{"compound": "MnPS3", "space_group": "C2/m", "system": "freestanding sheet, 1L nanosheet", "method": "LDA", "remark": "not the ground state; doubtful: it includes the strain energy of another functional's geometry", "ΔEf [eV/atom]": -0.3}
{"compound": "WZ InAs", "experiment": "InAs (ZnS type, F-43m): formation enthalpy = -57.7 kJ/mol (298 K)", "method": "PBE", "remark": "doubtful: it includes the strain energy of another functional's geometry", "ΔEf [eV/atom]": -0.2}
{"compound": "HfSSe", "space_group": "P2/m", "system": "freestanding sheet, 1L nanosheet", "method": "PET-OMAD-S+D3(BJ) (machine-learned potential)", "ΔEf [eV/atom]": -1.4}
{"compound": "Al4CuRu", "space_group": "P4/nmm", "method": "r²SCAN+SOC", "remark": "doubtful: it includes the strain energy of another functional's geometry", "ΔEf [eV/atom]": -0.3}
{"compound": "AuLuGe", "space_group": "P63mc", "method": "PET-OMat-S (machine-learned potential)", "ΔEf [eV/atom]": -0.8}
{"compound": "LiBi", "space_group": "P4/mmm", "method": "PBE", "remark": "doubtful: it includes the strain energy of another functional's geometry", "ΔEf [eV/atom]": -0.4}
{"compound": "SnBa2", "space_group": "Pnma", "method": "LDA", "remark": "doubtful: it includes the strain energy of another functional's geometry", "ΔEf [eV/atom]": -0.7}
{"compound": "Al12MoNb2Ta", "space_group": "Pmmm", "method": "MACE-MPA-0 (machine-learned potential)", "ΔEf [eV/atom]": -0.4}
{"compound": "Ag4Li3Zn", "space_group": "Im-3m", "method": "AM05", "ΔEf [eV/atom]": -0.2}
{"compound": "SnGeS2Se2", "space_group": "P21/m", "method": "PBE+D3(BJ)", "ΔEf [eV/atom]": -0.3}
{"compound": "In2PAs", "space_group": "I-42d", "method": "PBEsol", "ΔEf [eV/atom]": -0.2}
{"compound": "W2NbTaO8", "space_group": "Cmm2", "method": "r²SCAN", "ΔEf [eV/atom]": -2.4}
{"compound": "ZrTe2", "space_group": "P-3m1", "system": "sheet, 1 layer", "method": "LDA", "remark": "doubtful: it includes the strain energy of another functional's geometry", "ΔEf [eV/atom]": -0.8}
{"compound": "α-GeSe", "space_group": "Pnma", "experiment": "formation enthalpy = -50.3 kJ/mol, or -0.261 eV/atom (298.15 K, fluorine combustion calorimetry)", "method": "PBEsol", "remark": "doubtful: it includes the strain energy of another functional's geometry", "ΔEf [eV/atom]": -0.2}
{"compound": "AlInO3", "space_group": "Cc", "method": "SevenNet-0 (machine-learned potential)", "ΔEf [eV/atom]": -2.2}
{"compound": "NbTiSi4", "space_group": "F222", "method": "LDA", "remark": "doubtful: it includes the strain energy of another functional's geometry", "ΔEf [eV/atom]": -0.6}
{"compound": "GaTe", "space_group": "I4/mcm", "experiment": "GaTe (C2/m): formation enthalpy = -78 kJ/mol (298 K, calorimetry)", "method": "MACE-MPA-0 (machine-learned potential)", "ΔEf [eV/atom]": -0.3}
{"compound": "Li2ZnSi3", "space_group": "P3m1", "method": "PBEsol", "remark": "doubtful: it includes the strain energy of another functional's geometry", "ΔEf [eV/atom]": -0.1}
{"compound": "PtSeTe", "space_group": "P3m1", "method": "r²SCAN", "remark": "doubtful: it includes the strain energy of another functional's geometry", "ΔEf [eV/atom]": -0.4}
{"compound": "Cs2Pb2IBr5", "space_group": "I4/mmm", "method": "PET-OMAD-S+D3(BJ) (machine-learned potential)", "ΔEf [eV/atom]": -1.4}
{"compound": "Li4Se3S", "space_group": "P3m1", "method": "LDA", "ΔEf [eV/atom]": -0.9}
{"compound": "SnGaAg5Cu", "space_group": "Amm2", "method": "r²SCAN", "ΔEf [eV/atom]": 0.1}
{"compound": "Bi2CdO6", "space_group": "Pmn21", "method": "BLYP", "remark": "doubtful: it includes the strain energy of another functional's geometry", "ΔEf [eV/atom]": -0.7}
{"compound": "BC2N", "space_group": "P2221", "method": "PBE", "remark": "doubtful: it includes the strain energy of another functional's geometry", "ΔEf [eV/atom]": -0.2}
{"compound": "SnGeN2", "space_group": "Ima2", "method": "MACE-MPA-0 (machine-learned potential)", "ΔEf [eV/atom]": 0.1}
{"compound": "K2NiF4-type ZrBa2O4", "method": "LDA", "remark": "doubtful: it includes the strain energy of another functional's geometry", "ΔEf [eV/atom]": -3.5}
{"compound": "chalcopyrite InLiTe2", "space_group": "I-42d", "method": "PET-OMAD-S (machine-learned potential)", "ΔEf [eV/atom]": -0.6}
{"compound": "In4Se3S", "space_group": "Pm", "method": "PBE+D3(BJ)", "ΔEf [eV/atom]": -0.5}
{"compound": "Al6Cu3IrRu4", "space_group": "Amm2", "method": "PET-OMAD-S (machine-learned potential)", "ΔEf [eV/atom]": -0.5}
{"compound": "CdI2-type SnSe2", "system": "freestanding sheet, 1L nanosheet", "method": "PBE+D3(BJ)", "ΔEf [eV/atom]": -0.3}
{"compound": "delta′-Ti2N", "experiment": "Ti2N (P42/mnm): formation enthalpy = -397.4 kJ/mol (handbook value quoted as experimental)", "method": "PBEsol", "ΔEf [eV/atom]": -1.5}
{"compound": "Hf6S10TeSe", "system": "freestanding sheet", "method": "PET-MAD-S 1.6 (machine-learned potential)", "ΔEf [eV/atom]": -1.7}